| Crystal | Symmetry | System | Theory | Remark | Computed direct band gap [eV] | experimental value |
|---|---|---|---|---|---|---|
| MgHg$_2$Te$_3$ | I-4m2 | constrained to the MgCd$_2$Te$_3$ lattice | DFT (PBEsol) | doubtful: the gap is so narrow that the bands may be crossed or inverted | 0.128 | - |
| InAlPAs | P3m1 | +2.4% biaxial strain in the (0001) plane | DFT (PBEsol) | - | 0.997 | - |
| AlB$_2$P$_3$ | I-4m2 | - | GW (G0W0 from PBE) | - | 1.505 | - |
| Li2O | Fm-3m | - | HSE06 hybrid DFT | - | 7.134 | - |
| rock-salt BaTe | Fm-3m | +1% biaxial strain in the (110) plane | WC | - | 1.795 | - |
| InGaAlP$_3$ | P3m1 | +1.6% uniaxial strain parallel to [0001] | HSE06@PBE | - | 1.903 | - |
| Ba$_2$InVO$_6$ | Fm-3m | constrained to the Ba$_2$InTaO$_6$ lattice | HSEsol | - | 2.920 | - |
| SrMg$_2$Sb$_2$ | P-3m1 | - | DFT (PBEsol) | - | 1.519 | - |
| cubic AlP | - | - | DFT (PBEsol) | - | 3.133 | smallest direct gap = 3.62 eV (zincblende, 298 K) |
| cubic BAs | F-43m | - | DFT (PBEsol) | - | 3.260 | smallest direct gap = 4.12 eV (zinc blende, 300 K, spectroscopic ellipsometry) |
| CaMg$_2$As$_2$ | P-3m1 | external pressure of 1 GPa | HSE06@PBE | - | 2.498 | - |
| rhombohedral BaTiO$_3$ | - | external pressure of 5 GPa | GLLB-SC | - | 4.146 | BaTiO3 (tetragonal, P4mm) at ambient pressure: smallest direct gap = 3.13 eV (single crystal, 298 K, from k^2 extrapolation, optical absorption edge) |
| wurtzite BP | - | - | B3LYP | - | 4.253 | BP (F-43m): smallest direct gap = 4.25 eV (film, photo- and electroreflectance) |
| NaCl-type SrS | - | under +1.5% shear between [001] and [110] | PBE+SOC | - | 2.836 | unstrained SrS (NaCl type, Fm-3m): smallest direct gap = 4.83 eV (single crystal, 2 K, direct gap at X point) |
| halite (NaCl) | - | biaxially strained by -0.75% in the (001) plane | HSE06 hybrid DFT | - | 6.655 | unstrained NaCl (NaCl structure, Fm-3m): band gap = 8.6 eV |
| tetragonal PbTiO$_3$ | P4mm | biaxially strained by -0.8% in the (001) plane | DFT-LDA | - | 2.072 | - |
| cubic perovskite CsCaF3 | Pm-3m | - | HSE06 hybrid DFT | - | 9.108 | - |
| PtS | P4$_2$/mmc | biaxially strained by -1% in the (001) plane | HSE06 hybrid DFT | - | 1.760 | PtS (tetragonal, B17, P42/mmc): band gap = 0.64 eV (polycrystal, thermal gap, p-type) |
| zinc-blende CuBr | - | - | GW (G0W0 from PBE) | - | 1.303 | band gap = 2.94 eV (298 K) |
| PbFCl-type BaFCl | - | external pressure of 3 GPa | DFT (PBEsol) | - | 5.112 | - |
| ordered Si$_{0.5}$Ge$_{0.5}$ | P-6m2 | - | PBE0 | - | 1.860 | - |
| wurtzite GaN | - | - | DFT (PBEsol) | - | 1.901 | band gap = 3.45 eV (hexagonal) |
| HfSiC$_2$ | R3m | - | GW (G0W0 from PBE) | - | 1.746 | - |
| zinc-blende GaP | - | - | HSE06 hybrid DFT | - | 2.707 | smallest direct gap = 2.78 eV (298 K, at zone centre) |
| calcite-type NaNO$_3$ | - | external pressure of 7.5 GPa | HSE06@PBE | - | 5.644 | - |
| InBN$_2$ | P-4m2 | biaxially strained by -0.5% in the (110) plane | mBJ | - | 1.676 | - |
| AlB2N2P | I-4m2 | - | r2SCAN+rVV10 | - | 1.562 | - |
| β-cristobalite SiO$_2$ | I-42d | - | GW (G0W0 from PBEsol) | - | 8.999 | SiO2 (P42/mnm): optical gap = 8.75 eV (single crystal, 290 K, optical absorption threshold) |
| cubic CsCdCl$_3$ | Pm-3m | - | r2SCAN meta-GGA | - | 2.963 | CsCdCl3 (P63/mmc): optical gap = 4.75 eV (optical absorption) |
| loellingite FeAs$_2$ | - | - | GW (G0W0 from PBE) | - | 0.679 | - |
| Ga3NP2 | I-4m2 | - | DFT (PBEsol) | - | 0.219 | - |
| LiI | Fm-3m | +2% uniaxial strain along [001], other dimensions held | revPBE | - | 4.521 | unstrained LiI (rock salt, Fm-3m): band gap = 6.1 eV (mostly low-temperature values) |